DFT results

| formula | symmetry | system | method | remark | result | lab value |
|---|---|---|---|---|---|---|
| ZrSnPtS6 | P3m1 | - | MVS | - | hole eff. mass (directional harmonic avg.) 1.899 m_e | - |
| Lu2Co3NiSi4 | #72 | ordering with Ibam symmetry, 50% of pairs unlike | HISS | - | density of states within about 0.4 eV of the Fermi energy 0.306 states/eV per atom | - |
| CsTaI6 | C2/m | - | r2SCAN meta-GGA | - | ΔHf -1.04 eV/atom | - |
| LaYScGaC | Pmmm | +1.6% biaxial strain in the (001) plane | PET-OMat-S (machine-learned potential) | - | average volume per atom 23.5 Å³/atom | - |
| CsK2AsO4 | #121 | +0.5% [110] uniaxial strain | r2SCAN meta-GGA | doubtful | hole eff. mass (directional harmonic avg.) 3.660 m_e | - |
| ordered In0.625Al0.125Ga0.25P0.125As0.875 | #6 | -3% (100) biaxial strain | HSE06 hybrid DFT | - | lattice parameter a 8.531 Å; cell parameter along the b axis 4.056 Å; c 11.51 Å; theoretical density 5.406 g cm⁻³; ⟨dNN⟩ 2.503 Å; shortest Ga–X distance (X in the first shell) 2.428 Å | - |
| Cu2TiSe2Te | #44 | ε_biax = +3% in the (001) plane, all other strains zero | r2SCAN meta-GGA | doubtful: two programs disagree under PBEsol | average electron effective mass 1.54 m_e | - |
| LaTiNi2Ge2 | P-3m1 | - | HSE06 hybrid DFT | - | density of states within about 0.2 eV of the Fermi energy 0.360 states/eV per atom | - |
| Co2Au2CuSb | P-6m2 | - | DFT (PBEsol) | - | ΔHf 0.23 eV/atom | - |
| PdNi3B2 | #42 | uniaxial strain ∥ [100]: +2%, transverse dimensions constant | r2SCAN meta-GGA | - | ⟨dNN⟩ 2.151 Å; shortest Ni–X distance (X in the first shell) 2.129 Å; largest Ni–ligand distance in the first coordination shell 2.220 Å | - |
| ScPS4 | #2 | - | MN15 | - | calculated direct band gap 4.649 eV | - |
| Mn3FeV2Al2 | #69 | - | optPBE-vdW | doubtful | ΔHf -0.31 eV/atom | - |
| B2 HfRu | - | +3% [111] uniaxial strain | r2SCAN meta-GGA | - | density of states within about 0.2 eV of the Fermi energy 0.184 states/eV per atom; Fermi-surface average of vF 7.452 10⁵ m/s; strain energy per atom 9.754 meV atom⁻¹; uniaxial tensile stress (negative in compression) 6.192 GPa | - |
| CdAlF5 | #71 | - | rSCAN | doubtful: it includes the strain energy of another functional's geometry | ΔHf -3.29 eV/atom | - |
| In3GaNSb3 | Pm | - | optB88-vdW | doubtful: it includes the strain energy of another functional's geometry | ΔHf 0.01 eV/atom | - |
| indium beta-alumina (InAl11O17) | - | +1% (10-10) biaxial strain | r2SCAN meta-GGA | without LO-TO splitting | highest-frequency Γ mode without LO–TO splitting 998 cm-1 | - |
| Ti3TaAl2C2 | P-3m1 | - | r2SCAN meta-GGA | - | theoretical density 5.976 g cm⁻³; ⟨dNN⟩ 2.311 Å; lattice parameter a 3.063 Å; c 27.54 Å; Ti-site bond length averaged over the 3 nearest neighbours 2.109 Å | - |
| BaTl2MoWO8 | R3m | - | r²SCAN50 | - | calculated direct band gap 7.801 eV | - |
| LaFeIrSn2 | #119 | - | DFT (PBEsol) | not the ground state | density of states within about 0.2 eV of the Fermi energy 1.214 states/eV per atom; spin polarization near the Fermi level -32.50 %; largest on-site spin moment 2.027 Bohr magnetons | - |
| Sr2CuSO6 | #87 | - | MACE-MPA-0 (machine-learned potential) | doubtful: it relaxed to a cell whose proportions differ from the given one's by over 8% | average volume per atom 11.2 Å³/atom | - |
| delafossite AgInO2 | R-3m | - | r2SCAN meta-GGA | - | calculated direct band gap 1.488 eV | smallest direct gap = 3.0 eV (3-layer polytype, powder, diffuse reflectance) |
| SrCa3Mg4 | P4/mmm | - | DFT (PBEsol) | without LO-TO splitting | highest-frequency Γ mode without LO–TO splitting 198 cm-1 | - |
| GdAlH6 | R-3m | on the lattice of PrAlH6 | DFT (PBEsol) | - | magnetic moment per atom 0.88 μ_B/atom | - |
| SrSbVO5 | #2 | -1% (100) biaxial strain | DFT (PBEsol) | - | average volume per atom 15.2 Å³/atom | - |
| α-CF4 | C2/c | at 2 GPa | TM | - | calculated direct band gap 9.686 eV | - |
| Ru2Ge3 | #15 | - | PET-OMat-S (machine-learned potential) | - | GH 63.96 GPa; aggregate Young's modulus Y (VRH) 163.6 GPa; Poisson's ratio (Voigt–Reuss–Hill average) 0.279; polycrystalline longitudinal sound velocity 5.095 km/s; isotropic aggregate VS 2.822 km/s; θD from the mean sound velocity 361.4 K | Ru2Ge3 (room-temperature modification, Pbcn): Debye temperature = 435 K (1.5 to 5 K, calorimetric, heat capacity) |
| TaV5 | #164 | - | DFT (PBEsol) | - | average volume per atom 13.9 Å³/atom | - |
| W2Rh2CoAl5 | P-1 | P-1 order | optPBE-vdW | doubtful: it includes the strain energy of another functional's geometry | ΔHf -0.46 eV/atom | - |
| ordered LaCo2In0.5Ga1.5 | #115 | -0.5% [001] uniaxial strain | MACE-MPA-0 (machine-learned potential) | - | strain energy per atom 0.087 meV atom⁻¹; uniaxial tensile stress (negative in compression) -0.326 GPa | - |
| W5Mo | #12 | +1.2% (100) biaxial strain | r2SCAN meta-GGA | - | lattice parameter a 9.953 Å; cell parameter along the b axis 3.210 Å; c 6.420 Å; theoretical density 17.36 g cm⁻³; ⟨dNN⟩ 2.759 Å; shortest Mo–X distance (X in the first shell) 2.757 Å | - |
| Ti4FeCu3 | #123 | - | EAM (force field) | without LO-TO splitting | highest-frequency Γ mode without LO–TO splitting 259 cm-1 | - |
| Sr2Au3AlGe4 | #115 | +0.8% [001] uniaxial strain | DFT (PBEsol) | - | average volume per atom 20.8 Å³/atom | - |